Simulation summary

r2SCAN gives MgGa₂SnO₆ (space group R3, no. 146) a static permittivity of 13.
HSEsol predicts that BaAgGa (space group P4/nmm, no. 129) has a volume of 28 Å³/atom.
BEEF-vdW gives MoFeCoSi (space group F4̄3m, no. 216) a bulk modulus of 231 GPa.
HISS gives tetragonal tungsten(VI) oxide (space group P4/ncc, no. 130) (-2% (001) biaxial strain) a volume of 13 Å³/atom. In experiments on unstrained WO3 (P4/ncc), the volume is 13.74 Å³/atom (diffraction).
HSE06 predicts that Mg₂ZnO₃ (space group P4/nmm, no. 129) (uniaxial strain ε = -1.5% along [100]) has a calculated smallest direct gap of 4.901 eV.
PBEsol gives Ba₃Y (space group Pmm2, no. 25) (remark: doubtful) a mean Fermi velocity of 2.056 10⁵ m/s.
r2SCAN+rVV10 gives Pb6CdTe7 (space group I4/mmm) a volume of 33 Å³/atom.
HSE06 predicts that HfMo (space group Cmm2, no. 35) (remark: doubtful: it includes the strain energy of another functional's geometry) has an energy of formation of 0.2 eV/atom.
r2SCAN gives GaAl₆P₄As₃ (space group R3m, no. 160) (-1% (112̄0) biaxial strain) a volume of 21 Å³/atom.
PET-OMat-S+D3(BJ) (machine-learned potential) predicts that Al2GaP3Ge3S3 (space group P31m) has a shear modulus (Hill average) of 28.26 GPa, a Young's modulus (Hill average) of 67.61 GPa, a highest zone-centre vibration of the computed cell of 435.3 cm⁻¹, an energy of mixing from AlPGeS and GaPGeS in the P3m1 structure of -2.588 meV/atom and a Poisson's ratio (Hill average) of 0.196.
SCAN gives LaTaNbAu₂ (space group I4̄m2, no. 119) a calculated band gap of 0.0 eV.
PBEsol predicts that HfSnO₄ (space group I4₁/amd, no. 141) has an energy of formation of -2.5 eV/atom.